{"compound": "MoO₃·H₂O", "space_group": "P2₁", "method": "DD-RSH-CAM with spin-orbit coupling", "computed energy band gap [eV]": 4.32}
{"compound": "ThCuSi", "space_group": "P63/mmc", "method": "r²SCAN+rVV10", "computed energy band gap [eV]": 0.00}
{"compound": "2H-gallium(II) sulfide", "method": "DD-RSH-CAM with spin-orbit coupling", "computed energy band gap [eV]": 2.98, "lab value": "band gap 2.5 eV"}
{"compound": "ZnBr3Cl", "space_group": "C2/c", "method": "r²SCAN+rVV10", "computed energy band gap [eV]": 1.79}
{"compound": "ScHfN2", "space_group": "P4/mmm", "method": "DFT-r2SCAN", "computed energy band gap [eV]": 0.00}
{"compound": "PbHg₂F₆", "space_group": "I4/mmm", "method": "DFT-HSE06", "computed energy band gap [eV]": 2.59}
{"compound": "Sn₂Re₆Se₁₁", "space_group": "R3̄c", "method": "DFT-HSE06", "computed energy band gap [eV]": 1.51}
{"compound": "KF₃", "space_group": "P4/mbm", "method": "r²SCAN+rVV10", "computed energy band gap [eV]": 2.96}
{"compound": "Rb3OBr", "space_group": "Pm-3m", "system": "start: r²SCAN", "method": "GW (G₀W₀@r²SCAN)", "computed energy band gap [eV]": 2.37}
{"compound": "Rb₂Tl₃InCr₆O₂₄", "space_group": "P3̄", "method": "r²SCAN+rVV10", "computed energy band gap [eV]": 2.30}
{"compound": "Sc₃IF₈", "space_group": "I4mm", "method": "DFT-HSE06", "computed energy band gap [eV]": 2.78}
{"compound": "NaHf₃HF₁₂", "space_group": "C2/c", "method": "DFT-r2SCAN", "computed energy band gap [eV]": 2.07}
{"compound": "CsHICl", "space_group": "P4/mbm", "method": "an optimally tuned hybrid with spin-orbit coupling", "computed energy band gap [eV]": 6.01}
{"compound": "ScTa₃O₆", "space_group": "P6₃22", "method": "DFT-r2SCAN", "computed energy band gap [eV]": 1.46}
{"compound": "zinc-blende ZnS", "space_group": "F4̄3m", "method": "DFT-HSE06", "computed energy band gap [eV]": 3.37, "lab value": "band gap 3.6 eV (sphalerite)"}
{"compound": "rhombohedral LAO", "method": "GW (G₀W₀@r²SCAN)", "computed energy band gap [eV]": 6.03, "lab value": "band gap 5.6 eV (single crystal, optical measurement)"}
{"compound": "NaSbTe₂", "space_group": "R3̄m", "method": "DFT-HSE06", "computed energy band gap [eV]": 1.15, "lab value": "NaSbTe2 (alloy, Fm-3m): band gap 0.47 eV"}
{"compound": "HgPb₂P₂", "space_group": "P3̄m1", "method": "DFT-HSE06", "computed energy band gap [eV]": 0.40}
{"compound": "Lu₂Te₇", "space_group": "C2/m", "method": "r²SCAN+rVV10", "computed energy band gap [eV]": 0.00}
{"compound": "Sr3As14", "space_group": "P21/c", "method": "DFT-HSE06", "computed energy band gap [eV]": 1.63}
{"compound": "Li₂HfS₃", "space_group": "R3̄", "method": "DFT-HSE06", "computed energy band gap [eV]": 2.49}
{"compound": "gallium(III) sulfide", "space_group": "C2", "method": "DFT-HSE06", "computed energy band gap [eV]": 2.92, "lab value": "Ga2S3 (Cc): band gap 3.2 eV"}
{"compound": "AsTeI", "space_group": "Pnma", "method": "TASK", "computed energy band gap [eV]": 1.13}
{"compound": "Li₄FeAs₂", "space_group": "Pma2", "method": "DFT-HSE06", "computed energy band gap [eV]": 1.46}
{"compound": "4H-PbI2", "space_group": "P63mc", "method": "DD-r²SCANH with spin-orbit coupling", "computed energy band gap [eV]": 2.55, "lab value": "PbI2 (P63mc): band gap 2.54 eV (nanostructure, 6 nm, 4 K, band-edge exciton photoluminescence peak wavelength)"}
{"compound": "ScSiB₃O₈", "space_group": "P2₁/c", "method": "DFT-r2SCAN", "computed energy band gap [eV]": 4.11}
{"compound": "SrNiF₆", "space_group": "R3̄m", "method": "DFT-r2SCAN", "computed energy band gap [eV]": 2.10}
{"compound": "Li₂TiMoSi₄", "space_group": "P4/mmm", "method": "DFT-r2SCAN", "computed energy band gap [eV]": 0.00}
{"compound": "LiHB₂O₄", "space_group": "P1", "method": "DFT-HSE06", "computed energy band gap [eV]": 7.53}
{"compound": "NbOs₃", "space_group": "P6₃/mmc", "method": "DFT-r2SCAN", "computed energy band gap [eV]": 0.00}
{"compound": "TlSn2F7", "space_group": "P312", "method": "DFT-HSE06", "computed energy band gap [eV]": 3.52}
{"compound": "TiCu₂Hg", "space_group": "Fm3̄m", "method": "DFT-r2SCAN", "computed energy band gap [eV]": 0.00}